Computed values

- alpha-stannous pyrophosphate in P21/c, #14: r2SCAN mean electron mass 0.77 m_e
- Ge4ScTiZr4 in P4/m, #83: r2SCAN volume 19.0 Å³/atom
- Fe4MnPt3 in Pmmm, #47: PBEsol volume 13.1 Å³/atom
- CaCoP2Rh in I-4m2, #119, +1.5% (100) biaxial strain: PBEsol volume 14.8 Å³/atom
- HfN2V in Pmmn, #59: PET-OMat-S (machine-learned potential) (remark: not the ground state) lowest optical phonon at the zone centre (negative if imaginary) -212.5 cm⁻¹
- Cu2CdSnSe4 (copper cadmium tin selenide) in Pmm2, #25: PET-OMat-S (machine-learned potential) (remark: without LO-TO splitting) top optical phonon 212 cm-1
- Cs2KHS2O8 in C2/m: HSE06 calculated band gap 7.13 eV
- Li2NiO4Pb in P2/m, #10: PBEsol volume 10.3 Å³/atom
- C40 Al2W, external pressure of 6 GPa: r2SCAN density of states within about 0.2 eV of the Fermi level 0.677 states/eV per atom
- NbWRu2Rh2 in Imm2: LDA (remark: doubtful: it includes the strain energy of another functional's geometry) energy of formation 0.14 eV/atom
- LiLa2NbO6 in P21/c: PBEsol shear modulus (Hill average) 55.17 GPa, Young's modulus (Hill average) 140.4 GPa, Poisson's ratio (Hill average) 0.273, longitudinal speed of sound in a polycrystal 5.332 km/s, transverse speed of sound in a polycrystal 2.980 km/s
- Ga5N2Sb3 in Cm: optPBE-vdW density of states within about 0.2 eV of the Fermi level 0.104 states/eV per atom
- 3R-CCl2Lu2, ε_[1-100] = +1%, uniaxial: rev-vdW-DF2 volume 20.2 Å³/atom
- CdHgS4Zn2 in I-4, #82: r2SCAN volume 22.4 Å³/atom
- Ce2HfO6 in P-3m1, #164: B3LYP calculated band gap 3.40 eV
- CuS2Tl in P-4m2, #115: PBEsol+D3(BJ) energy of formation -0.31 eV/atom; vs experiment: CuS2Tl (I-42d): formation enthalpy -0.2555 eV/atom (298 K, EMF with liquid electrolyte)